r²SCAN run on InAu2Sb (R-3m), +2.4% axial strain along [1-100] at fixed cross-section finished: average nearest-neighbor distance = 2.859 Å, minimum first-shell distance around Sb = 2.862 Å, largest Sb–ligand distance in the first coordination shell = 2.891 Å
OFR2 run on baddeleyite-type NbNO (P21/c), (010)-plane biaxial strain: +1% finished: V/N = 11 Å^3/atom; vs measured: unstrained NbNO (P21/c): volume 10.65 Å³/atom (diffraction)
HSE run on FeRuB2 (Imm2) finished: lowest optical phonon frequency at Γ (imaginary shown as negative) = 235.1 cm⁻¹
GGA-PBEsol run on TiNi2Si2 (I4/mmm) finished: formation energy = -0.7 eV atom⁻¹
GGA-PBEsol run on LiMgAlO3 (Imm2) finished: formation energy = -2.8 eV atom⁻¹
TM run on SrYZn2Ga2 (P-3m1) (remark: doubtful: the cell isn't fully relaxed) finished: density of states N(E) averaged over approximately E_F ± 0.2 eV = 0.393 states/eV per atom
SCAN run on Pd2InMg (Fm-3m) finished: V/N = 16 Å^3/atom
GGA-PBEsol run on Ti2MoAlN2 (Imm2), under 16 GPa finished: density of states N(E) averaged over approximately E_F ± 0.2 eV = 0.606 states/eV per atom